Computed values

Task: estimate the optB88-vdW result for B11 ZrAg (P4/nmm) (at 12 GPa).
Answer: N(E) within ~0.2 eV of EF 0.522 states/eV per atom and average Fermi velocity 5.361 10⁵ m/s

Q: What does GGA-PBEsol give for ScInN₂ (R3̄m)?
A: The formation energy from the elements is -0.95 eV/atom.

Task: estimate the LDA result for Ga₃PN₂ (I4̄m2) (remark: doubtful).
Answer: N(E) within ~0.2 eV of EF 0.018 states/eV per atom

Task: estimate the GGA-PBEsol result for ZnSiN2 (P3m1) (at 4.5 GPa).
Answer: calculated direct gap Eg,dir 0.834 eV

Task: estimate the HSE06@PBE result for MgZnSe₂ (R3̄m).
Answer: calculated energy gap 1.15 eV

Task: estimate the GGA-PBEsol result for CsCl-type YZn (under uniaxial strain of -1.5% in the [001] direction).
Answer: product of resistivity and electron mean free path in the ab plane 10.21 10⁻¹⁶ Ω m², ρ0λ along c 10.38 10⁻¹⁶ Ω m², elastic strain energy 0.733 meV atom⁻¹ and applied uniaxial stress (σ > 0 for tension) -0.772 GPa

Task: estimate the PET-OMat-S (machine-learned potential) result for InCu2Sb (P-6m2).
Answer: G_VRH 30.30 GPa, E_Hill 80.86 GPa, elastic stiffness coefficient c11 116.4 GPa, elastic stiffness coefficient c12 69.75 GPa, elastic stiffness coefficient c13 61.67 GPa and elastic stiffness coefficient c33 113.3 GPa

In the lab, KF (Fm-3m) at ambient pressure shows a highest zone-centre phonon of 185.8 cm⁻¹.
Q: What does GGA-PBEsol give for rock-salt potassium fluoride (at p = 15 GPa) (remark: without LO-TO splitting)?
A: The highest optical phonon frequency at Γ is 308 cm^-1.

As measured, K2Se (Fm-3m) has a volume of 37.69 Å³/atom (diffraction).
Task: estimate the GGA-PBEsol result for antifluorite potassium selenide (Fm3̄m).
Answer: atomic volume 36.4 Å3/atom

Q: What does PET-OMAD-S (machine-learned potential) give for Ba2SrAl3Ge3H3 (R3)?
A: The polycrystalline transverse sound velocity is 2.774 km s⁻¹ and the Debye temperature from elastic wave velocities is 335.5 K.

Q: What does r²SCAN give for Li3Sb (Fm-3m) (+1.6% biaxial strain in the (001) plane, other dimensions held)?
A: The CBM effective mass is 0.36 mₑ.

Q: What does GGA-PBEsol give for RbI (Fm-3m) (on the lattice of KI)?
A: The avg. NN distance rNN is 3.507 Å and the average Rb-site bond length (6 nearest neighbors) is 3.507 Å.